Computed values

PET-OMat-S (machine-learned potential) run on LaY5Al4 in P4/mmm finished: volume = 25.8 Å³ per atom
MS-B86bl run on Ta2WMoN4 in P2/m, #10, Bi_Ta defect (site 2 of 2), 1 in every 8 substituted finished: density of states within about 0.4 eV of the Fermi level = 0.384 states/eV per atom
DFT (r2SCAN) run on NbSn2 in I4/mcm, (101) surface, 8.6 Å film finished: density of states within about 0.2 eV of the Fermi level = 0.515 states/eV per atom
PET-OMat-S (machine-learned potential) run on ordered Ba0.5Sr0.5Te in R-3m, #166 finished: formation energy = -1.77 eV per atom
DFT-PBEsol run on Eu2PBr in R-3m, (10-10) surface, 6.1 Å film finished: spin polarisation near the Fermi level = 99.58 %, largest spin moment on one atom = 6.836 μB
r2SCAN+D4 run on (010)-oriented KAsF6 surface in C2/m, #12, 3.8 Å thick layer finished: ionization energy = 9.92 eV
DFT-PBEsol run on Co3Al2Si in P4/mmm, #123, Ga_Al defect, 1 in every 8 substituted finished: substitution energy = 0.60 eV
HISS run on (11-20)-oriented MnFe2Ni surface in R-3m, #166, 6.1 Å thick layer (remark: doubtful) finished: work function = 3.84 eV
DFT-PBEsol run on Ra2ScPtO6 in Fm-3m finished: density of states within about 0.4 eV of the Fermi level = 0.539 states/eV per atom
WC run on Rb2K2LiAgAs2 in P-1, #2 (remark: doubtful: it includes the strain energy of another functional's geometry) finished: formation energy = -0.41 eV per atom
hybrid DFT (HSE06) run on (100)-oriented inverse perovskite Ba3GeO surface in Pnma, #62, 11.3 Å thick layer (remark: doubtful: it includes the strain energy of another functional's geometry) finished: surface energy = 0.43 J/m²
DFT (LDA) run on Ti5Ge3 in P-31m, Sb substituting for Ge, 1 in 18 finished: density of states within about 0.4 eV of the Fermi level = 0.798 states/eV per atom
DFT-PBEsol run on Ca3Pd2Ga3Ge in P-62m, (10-10) surface, 6.3 Å film finished: calculated band gap = 0.00 eV
PBEsol+DMFT run on VMoCu10 in C2/m, #12 finished: largest lasting moment of a d shell in the paramagnet = 2.701 μB, largest instantaneous moment of a d shell = 3.065 μB
TM run on TiSnSe4 in P-1, #2, Hf_Sn defect, 1 in every 4 substituted (remark: doubtful: the cells may differ in a second way, such as a distortion that only some of them made, so their differences needn't come from the stated change) finished: density of states within about 0.4 eV of the Fermi level = 0.272 states/eV per atom
mBEEF run on LaPtI in P-3m1, #164, 2D form, 1-layer finished: ionization energy = 5.60 eV
DFT-PBEsol run on Sc3NO3 in P21/m, #11 finished: lowest optical phonon at the zone centre (negative if imaginary) = 109.4 cm⁻¹
DFT (LDA) run on Ca3CuN2O in P4/mmm, #123 finished: density of states within about 0.4 eV of the Fermi level = 0.441 states/eV per atom
TASK run on Y2CuTe in Cmcm, #63 finished: density of states within about 0.2 eV of the Fermi level = 0.458 states/eV per atom
PET-OMat-S (machine-learned potential) run on (100)-oriented CaNi2SiAs surface in I4mm, #107, 4.0 Å thick layer finished: surface energy = 1.04 J/m²
DFT (r2SCAN) run on SrRu2O6 in P-31m, Fe substituting for Ru, 1 in 6 finished: calculated widest gap near the Fermi level = 0.688 eV, calculated gap between filled and empty levels = 0.688 eV; vs expt.: undoped SrRu2O6 (P-31m): band gap = 0.4 eV (single crystal, 10 K, Ru L3 RIXS)
DFT-PBEsol run on In3Se2 in R-3m, #166 finished: volume = 25.9 Å³ per atom
GW (G₀W₀@r2SCAN) run on (0001)-oriented rh-In2O3 surface, 7.3 Å thick layer finished: calculated band gap = 3.59 eV; vs expt.: bulk In2O3 (corundum type, R-3c): band gap = 3.0 eV (approximate)
DFT (r2SCAN) run on barite (BaSO4), Sr_Ba defect, 1 in every 8 substituted finished: lattice constant a = 8.827 Å, lattice constant b = 5.450 Å, lattice constant c = 7.138 Å, mean distance from the doped site to its 10 nearest neighbours = 2.779 Å, change in volume per atom = -1.468 %
DFT-PBEsol run on Fe5Co2Pt2Ni in P4mm, (110) surface, 5.7 Å film finished: calculated band gap = 0.00 eV
HSE12s run on NbSnS2Se2 in P-1, #2 finished: calculated band gap = 0.00 eV
DFT-PBEsol run on Zr2Pd9Cu in P4/mmm, #123, V_Zr^0 defect, 24-atom supercell finished: density of states within about 0.4 eV of the Fermi level = 0.893 states/eV per atom
WC run on (0001)-oriented KCaBr3 surface in R-3, #148, 14.3 Å thick layer finished: electron affinity = 3.21 eV
rMS-RPBEl run on CaPtAs in P-6m2, #187, Sr_Ca defect, 25% Sr doping finished: density of states within about 0.4 eV of the Fermi level = 0.456 states/eV per atom
hybrid DFT (HSE06) run on ordered Cs0.2Rb0.8I in Immm, #71 finished: calculated band gap = 4.79 eV
DFT (LDA) run on (010)-oriented ScRh6Ga5 surface in Cmmm, #65, 19.2 Å thick layer (remark: doubtful: it includes the strain energy of another functional's geometry) finished: surface energy = 1.79 J/m²
hybrid DFT (HSE06) run on Sc6SnSe5 in C2/m, #12, Ta_Sc defect (site 1 of 2), 1 in every 24 substituted (remark: doubtful: it includes the strain energy of another functional's geometry) finished: substitution energy = 3.50 eV